First-principles data

compound; space group; case; measured; method; remark; result
RuCo2Cu; Imm2; uniaxially strained by -3% along [010]; -; PBEsol; -; "maximum distance from Co to its first-shell neighbors 2.571 Å; average transverse strain 0.793 %"
Al3P2Sb; P3m1; -; -; PET-MAD-S 1.6 (machine-learned potential); -; mean atomic volume 23.3 Å³ per atom
Nb2WMo2; C2/m; +2.4% uniaxial strain along [010], other dimensions held; -; PET-MAD-S 1.6 (machine-learned potential); -; "elastic strain energy 7.690 meV per atom; uniaxial stress (tension positive) 6.102 GPa"
NaPb; P4/mmm; -; -; optB88-vdW; -; "DOS near E_F (about ±0.2 eV) 0.481 states/eV per atom; ⟨v_F⟩ 10.08 10⁵ m/s"
Ni2Ge; Pnma; -; -; PBEsol; -; mean atomic volume 11.4 Å³ per atom
TiCoIrAl; Pmmm; under biaxial strain of -2% in the (010) plane; -; PBE; -; "cell parameter a 3.233 Å; unit-cell parameter b 4.111 Å; c lattice constant 3.995 Å; calculated density 10.19 g/cm^3; mean NN distance 2.570 Å; distance from aluminum to the closest atom in its first coordination shell 2.570 Å"
CdVAsO6; P-1; -; -; PBE+U; -; mean atomic volume 12.3 Å³ per atom
graphite (C); P63/mmc; -0.5% biaxial strain in the (0001) plane; unstrained C (P63/mmc): volume 8.82 Å³/atom (diffraction); optB88-vdW; -; mean atomic volume 8.6 Å³ per atom
GaTe (gallium telluride); -; isolated sheet; -; PW91; -; electron effective mass m* 0.29 m_0
cubic gallium nitride; -; -; band gap 3.3 eV (cubic); HSE06@PBE; -; computed E_g 3.03 eV
CuInSSe; R3m; uniaxially strained by +0.5% along [11-20]; unstrained CuInSSe (I-42d): band gap 1.25 eV (powder, diffuse reflectance); PBE+D4; -; computed E_g 0.00 eV
EuNb2O6; P4/mmm; -; -; SevenNet-0 (machine-learned potential); -; mean atomic volume 14.3 Å³ per atom
Pb2CdH6; I4/mmm; -; -; LDA; -; mean atomic volume 11.7 Å³ per atom
Mo2Se3Te; P3m1; uniaxially strained by +1% along [11-20]; -; SevenNet-0+D3(BJ) (machine-learned potential); -; "elastic strain energy 0.565 meV per atom; uniaxial stress (tension positive) 0.856 GPa"
TaSbO5; Cmcm; -; -; PBE; -; "cell parameter a 7.524 Å; unit-cell parameter b 9.314 Å; c lattice constant 7.514 Å; calculated density 4.827 g/cm^3; mean NN distance 1.908 Å"
WMoO6; -; isolated sheet, +0.75% in-plane biaxial strain; -; HSE03; -; computed min. direct gap 3.275 eV
ilmenite lithium niobate; -; pressure: 4 GPa; LiNbO3 (R-3) at ambient pressure: volume 11.26 Å³/atom (diffraction); PET-OMAD-S (machine-learned potential); -; mean atomic volume 10.5 Å³ per atom
NaBiF4 (sodium bismuth fluoride); R-3m; -; -; r2SCAN+D3(BJ); doubtful; electron effective mass m* 1.39 m_0
6H-zinc sulfide; P6_3mc; under biaxial strain of -3% in the (0001) plane; unstrained ZnS (6H, P63mc): a = 3.824 Å, density 4.099 g/cm³; PBE; -; "cell parameter a 3.730 Å; c lattice constant 19.22 Å; calculated density 4.193 g/cm^3; mean NN distance 2.319 Å; distance from zinc to the closest atom in its first coordination shell 2.318 Å; maximum distance from Zn to its first-shell neighbors 2.345 Å"
In3Ga2AlN6; P3m1; uniaxially strained by +1.5% along [11-20]; -; PBEsol; -; mean atomic volume 13.3 Å³ per atom
PtCdSeTe; P4/mmm; -; -; r²SCAN; doubtful; ⟨v_F⟩ 9.929 10⁵ m/s
hexagonal close-packed ruthenium; -; pressure: 6 GPa; Ru (P63/mmc) at ambient pressure: volume 13.55 Å³/atom (diffraction); GFN1-xTB (tight binding); -; mean atomic volume 13.7 Å³ per atom
RuCu3Al8; C2; -; -; MACE-MPA-0 (machine-learned potential); -; bulk modulus K 113 GPa
TiSi2C3; P63mc; -; -; PET-MAD-S 1.6 (machine-learned potential); -; "modulus of rigidity (Hill average) 121.9 GPa; VRH Young's modulus 301.4 GPa; elastic stiffness c11 401.2 GPa; elastic stiffness c12 104.6 GPa; elastic stiffness c13 66.47 GPa; elastic stiffness c33 434.9 GPa"
AgIn; P4/mmm; -; -; r²SCAN; -; mean atomic volume 20.4 Å³ per atom
WMoN2; P-3m1; under biaxial strain of +3% in the (0001) plane; -; PBE; doubtful; elastic strain energy 34.65 meV per atom
silicon-I; -; -; band gap 1.12 eV (cubic, 298 K); GW (G₀W₀@PBE); -; computed E_g 1.09 eV
NaBiTe2; Fdd2; -; -; MACE-MPA-0 (machine-learned potential); -; bulk modulus K 18 GPa
zincblende boron phosphide; F-43m; uniaxially strained by +1.5% along [111]; BP (F-43m): smallest direct gap 4.25 eV (film, photo- and electroreflectance); HSE06@PBE; -; computed min. direct gap 4.027 eV
SnGe; P63mc; -; -; r²SCAN; -; mean atomic volume 28.7 Å³ per atom
LiNiHf2F11; C2/m; -; -; r²SCAN; -; net magnetization 0.13 μB per atom
Hf2ZrTiSi4; Pm; under biaxial strain of +3% in the (001) plane; -; PET-MAD-S 1.6 (machine-learned potential); -; "elastic strain energy 22.66 meV per atom; avg. in-plane stress (+ = tension) 7.013 GPa"